DFT results

We ran PET-OMat-S (machine-learned potential) on Co2HfSi2 (Fmmm) and found that its mean atomic volume is 13.4 Å³ per atom. We ran DFT (PBEsol) on CaTa2O6 (P4/mmm) and found that its calculated Eg (direct) is 2.697 eV. We ran r2SCAN meta-GGA on LiInP (P-3m1) and found that its a-axis length is 4.070 angstrom, its c is 8.755 angstrom, its volumetric mass density is 4.039 g cm⁻³ and its avg. NN distance rNN is 2.575 angstrom. When MgHfPd2 (Fm-3m) (+3% equibiaxial strain in (111), other strain components zero) is calculated with DFT (PBEsol), the lowest optical phonon frequency at Γ (imaginary shown as negative) is 77.01 cm-1. We ran r2SCAN+SOC on Ca2C3 (C2/m) (remark: doubtful) and found that its electron band mass is 0.55 m₀. We ran DFT (PBEsol) on 2H-ZnS (ε_[11-20] = -2.4%, uniaxial) and found that its mean atomic volume is 19.1 Å³ per atom. Experimentally, unstrained ZnS (P63mc) has a volume of 19.81 Å³/atom (diffraction). When CsCl-type MgLa is calculated with AM05, the mean atomic volume is 30.0 Å³ per atom. Experimentally, it has a volume of 31.17 Å³/atom (diffraction). When Pd2Ni4ZnCd5 (I4/mmm) (at 4.5 GPa) is calculated with DFT (PBEsol), the mean atomic volume is 14.2 Å³ per atom. When MgZn5S3Se3 (P3m1) (+1.2% equibiaxial strain in (0001)) is calculated with HSE06 hybrid DFT, the calculated Eg (direct) is 2.781 eV. When Mg4P6Sb12S (I-43m) is calculated with r2SCAN+D4, the near-Fermi-level density of states (DOS, window half-width ≈ 0.4 eV) is 0.301 states/eV per atom. We ran DFT (PBEsol) on CaCdSi (P63/mmc) and found that its formation energy per atom is -0.37 eV per atom. When NbPtCu4 (F-43m) (+0.8% equibiaxial strain in (110)) is calculated with DFT (PBEsol), the near-Fermi-level density of states (DOS, window half-width ≈ 0.2 eV) is 0.605 states/eV per atom, the energy difference ΔE with respect to the unstrained lattice is 1.780 meV/atom and the mean in-plane stress σ∥ (positive = tensile) is 2.773 GPa. When Fe7Ga (I4/mmm) (+1.5% equibiaxial strain in (110)) is calculated with r2SCAN meta-GGA, the mean atomic volume is 12.0 Å³ per atom. We ran HSE06 hybrid DFT on Au5Sn (R32) (at 5 GPa) and found that its calculated band-gap energy is 0.00 eV. In experiments on Au5Sn (R32) at ambient pressure, the band gap is 0 eV (a metal, no gap). We ran r2SCAN meta-GGA on ordered Hf0.5Zr0.5GeO4 (Cm) (under an applied pressure of 20 GPa) and found that its a-axis length is 10.34 angstrom, its b lattice parameter is 3.733 angstrom, its c is 7.462 angstrom, its volumetric mass density is 6.717 g cm⁻³, its avg. NN distance rNN is 1.856 angstrom and its shortest center-to-vertex distance in the O coordination polyhedron is 1.805 angstrom. We ran DFT (PBEsol) on α′-CoFe (-1% equibiaxial strain in (111)) and found that its lowest optical phonon frequency at Γ (imaginary shown as negative) is 250.6 cm-1.